Computed values

With AM05, we obtain for trigonal CuIn3Sc2 (P3m1, trigonal) an electronic density of states near the Fermi level (within about 0.2 eV) of 0.306 states/eV per atom.
Calculations on orthorhombic ordered Cd0.5Hg0.5Se0.5Te0.5 (Pmm2, orthorhombic) with DFT (r2SCAN) (remark: doubtful: the gap is so narrow that the bands may be crossed or inverted) yield a computed energy band gap of 0.1 eV.
Calculations on monoclinic AsCdP (C2, monoclinic) with PET-MAD-S 1.6 (machine-learned potential) (remark: doubtful: it relaxed to a cell whose proportions differ from the given one's by over 8%) yield a lowest zone-centre optic mode frequency (negative when imaginary) of 35.83 cm-1.
Calculations on monoclinic SbSe2Sn (P2_1/m, monoclinic) with hybrid DFT (HSE06) (remark: doubtful: it includes the strain energy of another functional's geometry) yield an E_form of -0.2 eV per atom.
With TASK, we obtain for orthorhombic NiPt (Amm2, orthorhombic) a magnetization M of 0.6 Bohr magnetons per atom. Experimentally, NiPt (disordered, Fm-3m) has a saturation moment per atom of 0.25 μB (disordered, vibrating sample magnetometer).
With rev-vdW-DF2, we obtain for rhombohedral Bi2S3Sb2 (R-3m, rhombohedral) an E_form of -0.3 eV per atom.
With r2SCAN+D3(BJ), we obtain for Mg2Al2Se5 (P-3m1) (+4.5% shear strain between [1-100] and [0001]) a harmonic mean of the directional hole effective masses of 0.765 m₀, an E_strained − E_unstrained of 1.422 meV per atom and a shear stress σs of 0.320 GPa.
Calculations on C10Br8N2 (P21/c) (at 1 GPa) with r2SCAN+D3(BJ) (remark: doubtful) yield a harmonic mean of the directional hole effective masses of 2.983 m₀.
With DFT (r2SCAN), we obtain for SrZrSb2 (R-3m) (on the lattice of SrTiSb2) an electronic density of states near the Fermi level (within about 0.2 eV) of 0.195 states/eV per atom and a mean magnitude of the group velocity on the Fermi surface of 6.290 10⁵ m/s.
Calculations on monoclinic ordered HgSnTe0.5S0.5Se (Cm, monoclinic) with rev-vdW-DF2 yield an atomic volume of 27 Å^3/atom.
Calculations on H-type lanthanum disilicate ([010] axis strained by +1.6%, remaining dimensions unchanged) with hybrid DFT (HSE06) yield a computed direct band gap of 6.814 eV.
With optB88-vdW, we obtain for triclinic C14H20MnN2S10 (P-1, triclinic) an atomic volume of 13 Å^3/atom.
Calculations on tetragonal ordered In4.5Ga0.5Pb (P4/mmm, tetragonal) (+1.5% biaxial strain in (010), no Poisson relaxation) with DFT (PBEsol) yield an electronic density of states near the Fermi level (within about 0.4 eV) of 0.482 states/eV per atom, an E_strained − E_unstrained of 3.740 meV per atom and an average in-plane stress (σxx + σyy)/2 (tensile > 0) of 1.497 GPa.
Calculations on cubic OsTa3 (Pm-3n, cubic) (uniaxial strain ε = +0.75% along [110]) with DFT (PBEsol) yield an atomic volume of 17 Å^3/atom.
Calculations on tetragonal Nb2Si2Ti (P4/mbm, tetragonal) (biaxially strained by -2.25% in the (001) plane) with PET-OMat-S (machine-learned potential) yield an atomic volume of 15 Å^3/atom.
Calculations on Sn2BiScSe2S3 (Cm) with DFT (PBEsol) yield a harmonic mean of the directional hole effective masses of 0.259 m₀.
Calculations on rhombohedral C4Cl3CoO4Si (R3, rhombohedral) with HSE06+D3(BJ) yield an atomic volume of 19 Å^3/atom.
With DFT-LDA, we obtain for rhombohedral Hf2PtS6 (R-3, rhombohedral) (remark: doubtful) an electron effective mass of 1.15 m₀.
With DFT (PBEsol), we obtain for CaPtSe3 (P63/mmc) an electronic density of states near the Fermi level (within about 0.2 eV) of 0.350 states/eV per atom.
Calculations on Ge2BiNbO6 (R3) with optB88-vdW yield an electron effective mass of 1.86 m₀.
Calculations on orthorhombic Ga2MgN4Sn (Pmm2, orthorhombic) (uniaxial strain ε = -1.2% along [010]) with hybrid DFT (HSE06) yield a largest Ga–ligand distance in the first coordination shell of 2.054 Å and an average transverse strain of 0.311 %.
Calculations on rhombohedral As7Ga6In (R3, rhombohedral) with DFT (PBEsol) yield an atomic volume of 23 Å^3/atom.
Calculations on tetragonal Al5Mn4Ni (P4/mmm, tetragonal) (biaxially strained by +1% in the (100) plane) with DFT (PBEsol) yield a magnetization M of 0.9 Bohr magnetons per atom. In experiments on unstrained Ni0.2Mn0.8Al (alloy, Pm-3m), the saturation moment per atom is 0.62 μB (4 K, vibrating sample magnetometry).
With DFT (PBEsol), we obtain for AuPt2CoGe2 (P-6m2) a computed energy band gap of 0.0 eV.